| Crystal | Symmetry | System | Theory | Remark | Result | measured |
|---|---|---|---|---|---|---|
| CuSiSbS | R3m | - | PET-OMAD-S (machine-learned potential) | - | softest optical mode frequency at q = 0 (negative if unstable) 53.30 cm^-1; mean phonon thermal conductivity κph at a temperature of 300 K 9.577 W/(m·K); lattice thermal conductivity perpendicular to the c axis at room temperature 10.43 W/(m·K); c-axis phonon thermal conductivity κph at room temperature 7.870 W/(m·K); lattice thermal conductivity (κxx + κyy + κzz)/3 at room temperature with one isotope per element 9.707 W/(m·K) | - |
| HgSn2Pb2S5 | Cm, monoclinic | - | rev-vdW-DF2 | - | calculated band gap 0.6 eV | - |
| chalcopyrite MgSiAs2 | I-42d, tetragonal | - | DFT (r2SCAN) | - | softest optical mode frequency at q = 0 (negative if unstable) 85.87 cm^-1; average electronic part of the relative permittivity 8.695; directionally averaged long-wavelength refractive index 2.949 | - |
| AgInTe2 | R-3m | - | PET-OMAD-S (machine-learned potential) | - | atomic volume 26 Å³ per atom | AgInTe2 (I-42d): volume 33.02 Å³/atom (diffraction) |
| SrZnGeS4 | I-4 | - | DFT-PBEsol | - | incompressibility 36 GPa | - |
| TiN | P63/mmc | started as NiAs type | GFN1-xTB (tight binding) | - | atomic volume 10 Å³ per atom | TiN (Fm-3m): volume 9.49 Å³/atom (diffraction) |
| Rb2MnCl4Br2 | I4/mmm | on the lattice of K2MnCl4Br2 | MN15-L | - | largest local magnetic moment (spin contribution) 3.763 μ_B | - |
| PtV2S4Se2 | P3m1, trigonal | - | DFT (LDA) | doubtful: it includes the strain energy of another functional's geometry | E_form -0.7 eV atom⁻¹ | - |
| Ga2NiO4 | P-3m1, trigonal | - | rVV10 | - | ρ_calc 5.432 g/cc; mean distance to the closest neighbouring atom 1.894 Å; unit-cell edge length a 3.158 Å; lattice parameter c 9.281 Å; average distance from the Ni site to its 6 nearest neighbors 2.094 Å | - |
| Sn3CdPb2Se6 | C2/m, monoclinic | - | DFT-PBEsol | - | softest optical mode frequency at q = 0 (negative if unstable) 24.12 cm^-1 | - |
| GaPt2Ca2 | Immm, orthorhombic | - | PET-MAD-S 1.6 (machine-learned potential) | without LO-TO splitting | highest Γ-point phonon frequency 217 cm^-1 | - |
| RbCdPO4 | I-4 | - | DFT-PBEsol | - | E_form -2.0 eV atom⁻¹ | - |
| BaVNiAs2 | I-4m2 | - | DFT (r2SCAN) | - | ρ_calc 6.206 g/cc; mean distance to the closest neighbouring atom 2.624 Å; unit-cell edge length a 4.014 Å; lattice parameter c 13.18 Å; average distance from the As site to its 4 nearest neighbors 2.419 Å | - |
| ZnAgAuHf | Imm2, orthorhombic | - | r²SCAN+D3(BJ)-ATM | - | electronic density of states near the Fermi level (within about 0.4 eV) 0.362 states/eV per atom | - |
| YCu2ScO4 | P-3m1, trigonal | - | DFT (r2SCAN) | - | calculated lowest direct bandgap 2.698 eV | - |
| PbIn2ZnCl6 | R3, rhombohedral | - | DFT-PBEsol | - | calculated band gap 2.4 eV | - |